Calculations on Cd₃Zn₂TeSe₄ (Imm2, no. 44) with r2SCAN+rVV10 yield a bulk modulus K of 55 GPa.
With r2SCAN+U, we obtain for TlCr3O8 (C2/m) a Tl 6s orbital occupancy per atom of 1.9, an occupied Tl 6s band centre relative to the VBM of -2.34 eV, a Tl 6p orbital occupancy per atom of 0.4, an occupied Tl 6p band centre relative to the VBM of -3.39 eV, a Cr 3d orbital occupancy per atom of 3.9 and an occupied Cr 3d band centre relative to the VBM of -3.84 eV.
Calculations on Ag₉Zn₂In (P4/mmm, no. 123) with DFT (r2SCAN) yield an average partial charge on silver by Bader partitioning of -0.12 e, an average partial charge on zinc by Bader partitioning of 0.32 e and an average partial charge on indium by Bader partitioning of 0.44 e.
Calculations on TiNb₁₂In₃ (Pmmm, no. 47) with DFT (r2SCAN) yield a bare plasma frequency ωpl of 2.81 eV, an RMS Fermi velocity of 2.14 ×10⁵ m/s, a figure of merit ρ0λ of 15.0 ×10⁻¹⁶ Ω m², a minimum plasma frequency of 2.73 eV, a maximum Drude plasma frequency of 2.87 eV and a ρλ product along the best axis of 14.6 ×10⁻¹⁶ Ω m².
Calculations on YFe2Si2 (I4/mmm) with DFT (r2SCAN) yield a L* value of 73, a CIELAB red-green coordinate a* of 0.00, a b* of 7 and a C*ab of 7.
Calculations on BaAgGaF₆ (P312, no. 149) with hybrid DFT (HSE06) yield a calculated smallest direct gap of 4.81 eV and a calculated Eg^SOC of 4.69 eV.
Calculations on Na₂Sc₂TiS₆ (C2/m, no. 12) with hybrid DFT (HSE06) yield a calculated VBM–CBM gap of 1.9 eV.
Calculations on LaBi₆O₄(PO₄)₄ (P-1, no. 2) with DFT (r2SCAN) yield a single-crystal elastic constant C11 of 167 GPa, a single-crystal elastic constant C12 of 28.9 GPa, a single-crystal elastic constant C13 of 52.4 GPa, a single-crystal elastic constant C22 of 124 GPa, a single-crystal elastic constant C23 of 47.1 GPa and a single-crystal elastic constant C33 of 109 GPa.
Calculations on RaNiIO₆ (P312, no. 149) with DFT (r2SCAN) yield an energy above hull (E_hull) of 0.0 meV atom⁻¹, a cohesion energy of 3.98 eV per atom, a ρ_calc of 6.17 g/cm3 and an energy of formation including the spin-orbit interaction of -1.259 eV per atom.
Calculations on YScCu₁₀ (Pmmm, no. 47) with DFT (r2SCAN) yield a hyperbolic bandwidth of 0.00 eV and a mean interband ε″ (800–2500 nm) of 39.
Calculations on CaNi2O4 (Cmcm) with r2SCAN+U yield a formation energy from the elements of -1.6 eV per atom.
Calculations on Bi5O7Br (Cmce) with DFT (r2SCAN) yield an electronic band gap at the r2SCAN level without SOC of 3.35 eV.
Calculations on IrPtGe2 (Pmc21) with DFT (r2SCAN) yield a DOS at EF of 0.14 per eV per atom.
Calculations on InAl₃(BO₃)₄ (R32, no. 155) with DFT (r2SCAN) yield an electron effective mass of 0.59 m_0.
Calculations on Rb₂SrInSb₂ (Ibam, no. 72) with r2SCAN+rVV10 yield an average Bader volume per Rb atom of 34.2 Å3, an average Bader volume per Sr atom of 22.7 Å3, an average Bader volume per In atom of 30.3 Å3 and an average Bader volume per Sb atom of 59.6 Å3.
Calculations on Fe₂RhPt (P4/mmm, no. 123) with DFT (r2SCAN) yield an absorption cross section per unit volume of a small sphere in water from 400 to 700 nm of 8.0 μm²/μm³ and an absorption cross section per unit volume of a small sphere in water from 700 to 1350 nm of 2.7 μm²/μm³.
Calculations on AcSI (R-3m) with r2SCAN+rVV10 shifted to the HSE06 gap yield a long-wavelength index of refraction of 2.11, a high-frequency relative permittivity of 4.45, a RI at 589 nm of 2.18, a zero-frequency electronic birefringence Δn(0) of 0.038, a Δn at 589 nm of 0.044 and a V-number of 22.
With DFT (r2SCAN), we obtain for BaNiRuP2 (I-4m2) an average nickel spin moment with its induced spin polarisation included of 0.29 μB and an average ruthenium spin moment with its induced spin polarisation included of 0.23 μB.
With DFT (r2SCAN), we obtain for Sr₂CaLaPt (P4/mmm, no. 123) a real part of the relative permittivity at 633 nm of -8.0 and an imaginary part of the dielectric function at 633 nm of 8.5.
With DFT (r2SCAN), we obtain for YPtAl₁₁ (C2/m, no. 12) a nearest-neighbour spacing d(Al–Al) of 2.59 Å, a nearest-neighbour Pt–Al distance of 2.59 Å and a nearest-neighbour Y–Al distance of 3.26 Å.
Calculations on Y₆SnP₃S₂ (C2/m, no. 12) with DFT (r2SCAN) yield an unscreened Drude plasma energy of 3.19 eV, a minimum Drude plasma frequency over polarization directions of 2.82 eV, a lowest-energy plasmon of 16.35 eV, a total solar absorptance of an opaque surface of 63 %, a daylight transmission at 10 nm thickness of 54 % and a hyperbolic bandwidth of 0.00 eV.
With DFT (r2SCAN), we obtain for Sr3Pt4In2 (C2/m) a V/N of 25 Å3/atom.
Calculations on V₆GaP (Pm-3, no. 200) with DFT (r2SCAN) yield a μ_0M_s of 0.11 T and a spin polarization at EF of -35 %.
Calculations on ScFeCoSi₂ (I-4m2, no. 119) with DFT (r2SCAN) yield a bulk modulus K of 170 GPa.
With DFT (r2SCAN), we obtain for BaTiP2S8 (P-3) an electron effective mass of 2.80 m_0.
Calculations on cobalt(II) carbonate (CoCO₃) (Cmcm, no. 63) with r2SCAN+U yield a G of 43.6 GPa, a Young's modulus E of 117 GPa, a Poisson's ratio (μ) of 0.34, a ρ_calc of 4.04 g/cm3, a B of 116 GPa and a universal elastic anisotropy index of 2.2. Measurements on CoCO3 (R-3c) find a density of 4.13 g/cm³ (288 to 298 K). Measurements on CoCO3 (calcite structure, R-3c) find a bulk modulus of 125 GPa (powder, 300 K, high-pressure energy-dispersive XRD).
With r2SCAN shifted to the HSE06 gap, we obtain for SmTaO4 (C2/c) a refractive index nb at 589 nm of 2.04, an index of refraction at 55° to the a-axis for a wavelength of 589 nm of 2.04 and a 589 nm refractive index for polarization 15° off the c-axis of 2.13.
With DFT (r2SCAN), we obtain for SrB₂S₄ (Cc, no. 9) an average Bader volume per Sr atom of 20.4 Å3, an average Bader volume per B atom of 3.8 Å3 and an average Bader volume per S atom of 28.3 Å3.
With r2SCAN+SOC, we obtain for Zn₂InGaO₅ (Cm, no. 8) a VB spin splitting of 9 meV and a spin-splitting energy ΔE (CB) of 0.00 meV.
With hybrid DFT (HSE06), we obtain for BeVSi₂O₆ (C2/c, no. 15) a calculated smallest direct gap of 4.04 eV.
Calculations on SrAg₄Bi₂ (R-3m, no. 166) with DFT (r2SCAN) yield an average partial charge on strontium by Bader partitioning of 1.39 e, an average partial charge on silver by Bader partitioning of -0.05 e and an average partial charge on bismuth by Bader partitioning of -0.59 e.
With r2SCAN+rVV10, we obtain for Li2NpPuBr8 (P-1) a V/N of 30 Å3/atom.